First-principles data

Rh2Cu3 in C2/m / DFT (r2SCAN) / density of electronic states g(E) within roughly 0.4 eV on either side of the Fermi level: 0.800 states/eV per atom
SrZnHgAl2 in Cmcm / LDA (VWN) / density of electronic states g(E) within roughly 0.4 eV on either side of the Fermi level: 0.375 states/eV per atom
Al3GaN2PAs in Cm / r2SCAN+SOC / density of electronic states g(E) within roughly 0.4 eV on either side of the Fermi level: 0.129 states/eV per atom / energy of mixing ΔE_mix (reference states: Ga4N2PAs and Al4N2PAs, both in space group I-42m): -5.337 meV/atom
L12 Ni3Co in Pm-3m / r2SCAN+rVV10 / density of electronic states g(E) within roughly 0.4 eV on either side of the Fermi level: 1.115 states/eV per atom / spin polarisation in the vicinity of the Fermi level: -76.75 % / largest atomic spin magnetic moment: 2.082 μ_B [observed: Ni3Co (alloy, Fm-3m): ordered moment = 1.9 μB (for Co, neutron diffuse scattering)]
Cu8SnSi in P4/m / optPBE-vdW (remark: doubtful) / density of electronic states g(E) within roughly 0.4 eV on either side of the Fermi level: 0.271 states/eV per atom
Ti6Al3C2N in Cm, -1.2% (010) biaxial strain / DFT (r2SCAN) / density of electronic states g(E) within roughly 0.4 eV on either side of the Fermi level: 0.417 states/eV per atom / strain energy: 4.207 meV/atom / mean biaxial stress (tension positive): -4.340 GPa
PtPbSe in Pca21 / HLE17 / density of electronic states g(E) within roughly 0.4 eV on either side of the Fermi level: 0.296 states/eV per atom
Mn4Zn3GaPb4 in Amm2 / DFT (LDA) (remark: not the ground state) / density of electronic states g(E) within roughly 0.4 eV on either side of the Fermi level: 0.642 states/eV per atom / spin polarisation in the vicinity of the Fermi level: -36.30 % / largest atomic spin magnetic moment: 3.733 μ_B